Calculated properties

At the r2SCAN+rVV10 level, PdNiGe (space group P4/nmm) (-1.5% biaxial strain in the (110) plane) shows a theoretical energy gap of 0.0 eV.
At the evGW0@r2SCAN level, BeGaAlTe4 (space group I-4) (-0.8% biaxial strain in the (001) plane) shows a theoretical energy gap of 2.0 eV.
Experimentally, CdS (F-43m) has a volume of 24.81 Å³/atom (diffraction). At the r2SCAN+D4 level, CdS (space group R3m, No. 160) shows a volume of 25 Å^3/atom.
At the r2SCAN level, LaLuInF7 (space group Amm2) shows a volume of 18 Å^3/atom.
According to LDA, BTe (space group P-3m1, No. 164) has a volume of 20 Å^3/atom.
At the rVV10 level, WSTe (space group P-6m2, No. 187) shows a volume of 22 Å^3/atom.
At the PBEsol level, ThNa2K2S4 (space group C2/m, No. 12) shows a formation energy from the elements of -1.5 eV atom⁻¹.
According to GFN1-xTB (tight binding), Sn2GeSi (space group P-4m2, No. 115) has a bulk modulus B of 66 GPa.